Computed values

## antifluorite Rb2O, pressurized to 1.5 GPa
r2SCAN results
computed E_g (direct): 2.716 eV

## In5Pd [P4/mmm], -1.5% [110] uniaxial strain
r2SCAN+rVV10 results
near-Fermi-level density of states (DOS, window half-width ≈ 0.2 eV): 0.350 states/eV per atom
strain energy: 0.941 meV per atom
longitudinal stress in uniaxial tension (+) or compression (−): -0.775 GPa

## Cu4Co5Ge2Sb [P3m1]
PET-OMat-S (machine-learned potential) results
heat of formation: 0.08 eV/atom

## In8IrCu3 [Pm-3m], pressurized to 4.5 GPa
HSE06 results
remark: doubtful
near-Fermi-level density of states (DOS, window half-width ≈ 0.4 eV): 0.351 states/eV per atom

## C3IN [P21/m], using the C3BrN cell parameters
DSH results
computed E_g (direct): 5.204 eV

## Ni6TiAs [P4/mmm]
MACE-MPA-0 (machine-learned potential) results
mean atomic volume: 11.7 Å³ per atom

## AlCu2BS4 [Aem2]
HSE06 results
computed bandgap: 2.05 eV

## PbTh [R-3m]
PBEsol results
heat of formation: -0.23 eV/atom

## CuPt2Cr [P4/mmm]
LDA results
near-Fermi-level density of states (DOS, window half-width ≈ 0.4 eV): 0.677 states/eV per atom
largest local spin magnetic moment μ_spin: 2.019 Bohr magnetons

## Y4IrS3 [Cmmm]
PBEsol results
near-Fermi-level density of states (DOS, window half-width ≈ 0.2 eV): 0.595 states/eV per atom

## HfSc2MgO6 [R3]
MS0 results
remark: doubtful
direction-averaged hole mass m_h (harmonic mean): 2.798 m_e

## Ge3Si6C5 [R3m]
v2-sregTM results
near-Fermi-level density of states (DOS, window half-width ≈ 0.4 eV): 0.254 states/eV per atom

## SnAgCs2Br5Cl [I4mm]
PET-OMAD-S (machine-learned potential) results
elastic stiffness coefficient c44: 9.77 GPa
ν_VRH: 0.321
longitudinal wave velocity of the polycrystalline aggregate: 3.009 km/s
v_t (polycrystal): 1.544 km/s
Debye characteristic temperature from elastic data: 161.4 K

## InBiCa2S5 [Cmc21]
r2SCAN results
electron effective mass: 0.31 m_e

## Ga2Cr5C3 [R-3m]
PET-OMat-S (machine-learned potential) results
mean atomic volume: 10.7 Å³ per atom

## LiBrF6 [R-3m]
PBEsol results
electron effective mass: 2.62 m_e

## BiIn2Se [Imma]
PET-OMat-S (machine-learned potential) results
mean atomic volume: 29.0 Å³ per atom

## gamma-Ti3O5, -3.6% [100] uniaxial strain
GFN1-xTB (tight binding) results
mean atomic volume: 9.3 Å³ per atom
lab value: unstrained Ti3O5 (C2/c): volume 10.68 Å³/atom (300 K, diffraction)

## BaMn2Ge2 [I4/mmm], -1% biaxial strain in the (001) plane
PBEsol results
mean atomic volume: 20.1 Å³ per atom

## AmI2 [P21/c]
r2SCAN results
remark: doubtful
minimum optical phonon frequency ω_min at the Γ point (imaginary modes negative): 29.28 1/cm

## AlNb2N [P63/mmc], (10-10) biaxial strain, ε = +2.4%
r2SCAN results
near-Fermi-level density of states (DOS, window half-width ≈ 0.2 eV): 0.280 states/eV per atom
strain energy: 17.87 meV per atom
average of the two in-plane principal stresses (tension taken as positive): 7.834 GPa

## LiClF6 [R-3]
HSE06 results
computed E_g (direct): 4.510 eV
median energy of optical excitations: 8.682 eV

## Ag2InGaTe4 [I-42m]
HSE06 results
heat of formation: -0.39 eV/atom

## BaCu2S2 [I4/mmm], +5.4% shear strain between [001] and [100]
r2SCAN results
remark: doubtful: the differences between the cells may be largely numerical noise or rounding; without LO-TO splitting
highest Γ-point phonon frequency: 298 1/cm